Calculated properties

As measured, PbTaSe2 (P-6m2) has a = 3.45, c = 9.35 Å (alpha phase, hexagonal, X-ray diffraction). When hexagonal PbTaSe2 [P-6m2, hexagonal] is calculated with r²SCAN, the lattice constant a is 3.468 Å and the lattice constant c is 9.415 Å. Experiment gives NaBaP3O9 (P212121) a = 5.785, b = 11.055, c = 12.278 Å (diffraction, on the paper's own axes). When orthorhombic NaBaP3O9 [P2_12_12_1, orthorhombic] is calculated with r2SCAN+D3, the lattice constant a is 5.709 Å, the lattice constant b is 11.028 Å and the lattice constant c is 12.240 Å. When CuH (P63mc) is measured, a = 2.89, c = 4.61 Å (wurtzite, X-ray and neutron diffraction). When wurtzite CuH is calculated with MS2, the lattice constant a is 2.816 Å and the lattice constant c is 4.528 Å. When orthorhombic Mo2BC [Cmcm, orthorhombic] is calculated with BLYP, the lattice constant a is 3.148 Å, the lattice constant b is 17.771 Å and the lattice constant c is 3.096 Å. When Cu3NbS4 (P-43m) is measured, a = 5.501 Å (powder XRD). We ran r2SCAN+D4 on sulvanite Cu3NbS4 and found that its lattice constant a is 5.450 Å. Experiment gives LiI (Fm-3m) a = 6.01 Å (rock salt). We ran r2SCANh on rocksalt LiI and found that its lattice constant a is 6.019 Å. In experiments on Pb3O4 (P42/mbc), a = 8.811, c = 6.563 Å. When tetragonal Pb3O4 is calculated with r²SCAN, the lattice constant a is 8.912 Å and the lattice constant c is 6.638 Å. When BaGa4Se7 (Pc) is measured, a = 7.625, b = 6.511, c = 14.702 Å (X-ray diffraction, on the paper's own axes). When monoclinic BaGa4Se7 [Pc, monoclinic] is calculated with LDA, the lattice constant a is 7.528 Å, the lattice constant b is 6.417 Å, the lattice constant c is 14.428 Å and the cell angle β is 121.20 degrees. Measurements on HfB2O5 (P21/c) find a = 4.384, b = 6.905, c = 8.973 Å (X-ray diffraction, on the paper's own axes). We ran AM05 on monoclinic HfB2O5 [P2_1/c, monoclinic] and found that its lattice constant a is 4.379 Å, its lattice constant b is 6.898 Å, its lattice constant c is 8.971 Å and its cell angle β is 90.61 degrees. When lorándite TlAsS2 is calculated with HSE06, the lattice constant a is 6.287 Å, the lattice constant b is 11.542 Å, the lattice constant c is 12.864 Å and the cell angle β is 104.57 degrees. When Ba5In4Te4S7 (Imm2) is measured, a = 4.376, b = 39.11, c = 7.345 Å (293 K, diffraction, on the paper's own axes). We ran HSE06+D3 on orthorhombic Ba5In4Te4S7 [Imm2, orthorhombic] and found that its lattice constant a is 4.337 Å, its lattice constant b is 38.445 Å and its lattice constant c is 7.241 Å. In the lab, CsSnI3 (Pnma) shows a = 10.35, b = 4.763, c = 17.684 Å (300 K, X-ray diffraction, on the paper's own axes). We ran optB88-vdW on orthorhombic CsSnI3 [Pnma, orthorhombic] (remark: it relaxed far from the starting structure) and found that its lattice constant a is 8.973 Å, its lattice constant b is 12.410 Å and its lattice constant c is 8.288 Å. In experiments on Cu3N (Pm-3m), a = 3.815 Å (D0_9). We ran LAK on anti-ReO3 Cu3N and found that its lattice constant a is 3.859 Å. Measurements on ZnGeN2 (Pna21) find a = 5.467, b = 6.446, c = 5.191 Å (powder XRD, on the paper's own axes). When orthorhombic ZnGeN2 is calculated with r²SCAN, the lattice constant a is 5.458 Å, the lattice constant b is 6.437 Å and the lattice constant c is 5.197 Å. In experiments on SnCl2 (Pnma), a = 7.793, b = 4.43, c = 9.207 Å (diffraction, on the paper's own axes). We ran PBE+D3 on cotunnite-type SnCl2 [Pnma] and found that its lattice constant a is 7.737 Å, its lattice constant b is 4.378 Å and its lattice constant c is 9.247 Å. Experimentally, KCoF3 (Pm-3m) has a = 4.08 Å (perovskite, cubic or pseudocubic cell). When perovskite KCoF3 [Pm-3m] is calculated with B3LYP, the lattice constant a is 4.113 Å.